Simulation summary

According to HSE, a neutral Cu self-interstitial (Cu_i) in CuK2N6O12Pb in Fmmm, orthorhombic (44 atoms per supercell, pure elements as reference) (remark: doubtful: it includes the strain energy of another functional's geometry) has a formation energy of 2.4 eV.
At the HISS level, a slab cut parallel to the (010) plane of Fe2O7PV (~8 Å slab cut parallel to the {11-20} planes of the hexagonal parent structure) shows a largest local magnetic moment (spin contribution) of 3.515 μ_B.
According to PET-OMat-S (machine-learned potential), intermetallic CoPdNi3 (0 1 0) in Cm, monoclinic (d_slab = 3.8 Å) has an E_surf of 2.1 J/m2.
According to DFT-LDA, Cl substituting for S (next to 1 Sb) in Rb2Ba3Cu2Sb2S10 in P-1 (1 in 20) has a calculated largest E_g near the Fermi energy of 1.029 eV and a calculated HOMO-LUMO gap of 0.067 eV.
According to TM, Sn substituting for Cr in MgCr3VS8 in R3m (1 in 6) has a calculated largest E_g near the Fermi energy of 0.376 eV and a calculated HOMO-LUMO gap of 0.376 eV.
At the DFT-LDA level, the (0 1 0) face of yttrium disulfide (YS2) in C2/m, monoclinic (d_slab = 6.4 Å) shows an electron affinity of 3.4 eV.
At the DFT-LDA level, substitutional Mn on the Si site (MnSi) in ruthenium silicide Ru2Si in Pnma, orthorhombic (sublattice concentration 1/8) (remark: doubtful: it includes the strain energy of another functional's geometry) shows a substitutional energy of 1.3 eV.
At the r²SCAN+D3(BJ)-ATM level, substitutional Zn on the Ga site (ZnGa) (site 2 of 2) in ordered In0.5Ga0.5P in P1, triclinic (sublattice concentration 1/8) shows a substitutional energy of 1.0 eV.
According to r²SCAN+SOC, substitutional Cd on the Ga site (CdGa) (site 1 of 3) in ordered Ga0.75Al0.25P0.5Sb0.5 in R3m, rhombohedral (sublattice concentration 1/12) has a density of states N(E) averaged over approximately E_F ± 0.4 eV of 0.109 states/eV per atom.
At the BEEF-vdW level, ordered In0.8Ga0.2As0.2Sb0.8 (1 0 0) in Imm2, orthorhombic (d_slab = 9.0 Å) (remark: doubtful: it includes the strain energy of another functional's geometry) shows an E_surf of 0.4 J/m2.
According to GGA-PBEsol, hexagonal lutetia has a volume of 13 Å³/atom. Experimentally, Lu2O3 (I213) has a volume of 14.02 Å³/atom (diffraction).
According to AM05, substitutional N on the O site (NO) (next to 3 Ge) in GeO4Ti in Pmmm, orthorhombic (x_N = 12.5%) has a net spin magnetic moment per cell of 1 μ_B and a largest local magnetic moment (spin contribution) of 0.567 μ_B.
At the GGA-PBEsol level, a slab cut parallel to the (10-10) plane of yttrium palladium aluminum silicide Y3PdAl3Si2 (~12 Å thick, indexed on the ordered crystal's axes, outermost Y replaced by Gd) shows a magnetic moment of 0.8 μB per atom.
According to GGA-PBEsol, the (0 1 0) face of iron(II) tantalate (FeTa2O6) in C2/m, monoclinic (d_slab = 5.6 Å) has a largest local magnetic moment (spin contribution) of 3.482 μ_B.
According to r²SCAN, substitutional Y on the Ba site (YBa) in barium lanthanum fluoride BaLaF5 in C2/c, monoclinic (sublattice concentration 1/6) has a lattice parameter along the a axis of 4.459 Å, a lattice parameter b of 16.59 Å, a c lattice constant of 6.083 Å, an avg. dopant–NN distance (8 neighbors) of 2.364 Å and a volume change per atom of -2.799 %.
At the r²SCAN level, the titanium vanadium sulfide TiVS3 in P21/m, monoclinic shows a shortest interatomic distance of 2.251 Å.
At the r²SCAN+rVV10 level, the (11-20) surface of SrPtTeO6 in P312 (10.5 Å film) shows an IP of 6.0 eV.
According to GGA-PBEsol, intermetallic ScHfIrPd in F-43m, cubic has a density of states N(E) averaged over approximately E_F ± 0.2 eV of 0.656 states/eV per atom, a mean Fermi speed of 4.815 10⁵ m/s, an isotropic shear modulus μ (Hill approximation) of 41.70 GPa, an E_VRH of 115.8 GPa, an elastic tensor component C11 of 200.7 GPa and an elastic tensor component C12 of 159.7 GPa.
According to HSE, intermetallic Ta2WAl in P4/mmm, tetragonal (remark: doubtful: it includes the strain energy of another functional's geometry) has an E_form of -0.2 eV per atom.
At the GGA-PBEsol level, a slab cut parallel to the (11-20) plane of intermetallic CaLaPd4Ga2 (around 9 angstroms thick, outermost calcium swapped out for barium) shows an average nearest-neighbour interatomic distance of 2.648 Å, a z_max − z_min of the atomic positions of 7.665 Å and a shortest interatomic distance between a substituted site and the remainder of the film of 3.172 Å.
According to r²SCAN, the (1 0 0) face of calcium aluminum telluride CaAl2Te4 in I422, tetragonal (d_slab = 8.0 Å) has an electron affinity of 3.6 eV.
According to r²SCAN+D3(BJ), a neutral In-on-P antisite (site 1 of 4) in InAl3P4 in Pm (32-atom cell) has a net spin magnetic moment per cell of 2 μ_B and a largest local magnetic moment (spin contribution) of 0.245 μ_B.
At the GGA-PBEsol level, Al2Se2Te in Immm, orthorhombic shows a lattice parameter along the a axis of 3.736 Å, a lattice parameter b of 5.206 Å, a c lattice constant of 12.11 Å, a calculated density of 4.787 g/cm3, an average nearest-neighbour interatomic distance of 2.565 Å and an average distance d_avg from Al to the 6 nearest atoms of 2.635 Å.
According to optPBE-vdW, BaAg2In2 in Cmme has a density of states N(E) averaged over approximately E_F ± 0.4 eV of 0.618 states/eV per atom.